DFT results

Cr2SrRb2O8 [No. 166]; r2SCAN meta-GGA; volume per atom: 15.9 A^3/atom
HfBaLi2Si2O8 [No. 149]; HSE06 hybrid DFT; volume per atom: 11.6 A^3/atom
perovskite gadolinium scandate; r2SCAN meta-GGA; volume per atom: 12.5 A^3/atom; vs measured: volume = 12.47 Å³/atom (diffraction)
sodium manganese dioxide [No. 14]; GGA-PBE; volume per atom: 11.7 A^3/atom; vs measured: NaMnO2 (C2/m): volume = 10.70 Å³/atom (diffraction)
AuNa3P2 [No. 15], spin-restricted; GGA-PBE; volume per atom: 23.6 A^3/atom
Co4CaB4 [No. 86]; r2SCAN meta-GGA; volume per atom: 10.0 A^3/atom
Eu2IBrF2 [No. 129]; r2SCAN+rVV10; volume per atom: 23.4 A^3/atom
CsMn3S4 [P2]; r2SCAN meta-GGA; volume per atom: 29.2 A^3/atom
Mn2Ba5Te2F10 [No. 166]; r2SCAN+U; volume per atom: 22.9 A^3/atom
MgLu2O4 [No. 227]; GGA-PBE; volume per atom: 13.9 A^3/atom
Rh2PtO4 [No. 10]; r2SCAN meta-GGA; volume per atom: 11.3 A^3/atom
RuCoLaAs2 [No. 66]; r2SCAN meta-GGA; volume per atom: 18.3 A^3/atom
LiCuBr2 [R-3m]; HSE06+D3; volume per atom: 24.0 A^3/atom
Li6MgCo2O7 [P-31m], no spin; r2SCAN meta-GGA; volume per atom: 9.2 A^3/atom
Sn3Ni3YLa2 [No. 12]; r2SCAN meta-GGA; volume per atom: 22.5 A^3/atom
Hg3O [No. 138]; r2SCAN+rVV10; volume per atom: 24.4 A^3/atom
ScOs4B4 [F-43m], no spin; GGA-PBE; volume per atom: 12.1 A^3/atom
Al3PSe3 [No. 31]; r2SCAN meta-GGA; volume per atom: 23.7 A^3/atom
Ga2Os4NbTa3 [No. 166]; r2SCAN meta-GGA; volume per atom: 15.5 A^3/atom
MnPtF8 [Imm2]; GGA-PBE; volume per atom: 13.1 A^3/atom
V2ThF8 [No. 89]; r2SCAN+U; volume per atom: 19.7 A^3/atom
NaOH·3H2O [Cmc21]; r2SCAN+rVV10; volume per atom: 7.4 A^3/atom
CuRb3O2 [No. 136]; r2SCAN+rVV10; volume per atom: 23.3 A^3/atom; vs measured: CuRb3O2 (P21/c): volume = 23.79 Å³/atom (diffraction)
CoIrS3 [Pna21]; r2SCAN+rVV10; volume per atom: 14.6 A^3/atom